Calculated properties

* monoclinic GeO<sub>8</sub>P<sub>2</sub>Sr [C2/m]: HSE06 calculated E<sub>g</sub> 6.48 eV
* trigonal AlNi<sub>4</sub>ZnZr<sub>2</sub> [P-3m1]: r2SCAN-L calculated E<sub>g</sub> 0.00 eV
* orthorhombic MoRh<sub>8</sub>Ta [Cmmm], +2% biaxial strain parallel to (001): r2SCAN calculated E<sub>g</sub> 0.00 eV
* Co2Pt3Ni2 [R3m]: BEEF-vdW calculated E<sub>g</sub> 0.00 eV
* rhombohedral C<sub>2</sub>GeSi<sub>2</sub> [R3m], in the unit cell of SnSi<sub>2</sub>C<sub>2</sub>: LDA calculated E<sub>g</sub> 0.00 eV
* hexagonal Li<sub>2</sub>Pd<sub>3</sub>Sr [P6/mmm]: M11-L calculated E<sub>g</sub> 0.00 eV
* monoclinic C<sub>4</sub>S<sub>6</sub> [P2<sub>1</sub>/c]: LDA calculated E<sub>g</sub> 1.67 eV
* CsTaCl6 [C2/m]: DD-RSH-CAM calculated E<sub>g</sub> 6.03 eV
* MoWSi4 [P4/nmm]: AM05 calculated E<sub>g</sub> 0.00 eV
* rhombohedral CoIr<sub>4</sub>Pt<sub>3</sub>Sr<sub>8</sub> [R3m]: PBEsol+DMFT calculated E<sub>g</sub> 0.00 eV
* Se<sub>8</sub>Sn<sub>3</sub>Ti, isolated sheet, in-plane uniaxial ε = +0.75%, ⊥ shortest lattice translation: HSE06 calculated E<sub>g</sub> 0.54 eV
* hexagonal BaCo<sub>2</sub>Si [P6<sub>3</sub>/mmc], -2.4% biaxial strain parallel to (0001): r2SCAN calculated E<sub>g</sub> 0.00 eV
* AlB2 [P6/mmm], +1% uniaxial strain along [11-20]: optB86b-vdW calculated E<sub>g</sub> 0.00 eV
* tetragonal IrRu<sub>8</sub> [I4/mmm], in the unit cell of IrCu<sub>8</sub>: PBEsol calculated E<sub>g</sub> 0.00 eV
* Ca3V2O8 [C2/m], -2.25% uniaxial strain along [010], other dimensions held: evGW@r2SCAN calculated E<sub>g</sub> 6.96 eV [measured: unstrained Ca3V2O8 (R3c): band gap = 3.55 eV (powder, UV-vis diffuse reflectance)]
* rhombohedral Cd<sub>3</sub>MgSeTe<sub>3</sub> [R3m]: PBEsol calculated E<sub>g</sub> 0.77 eV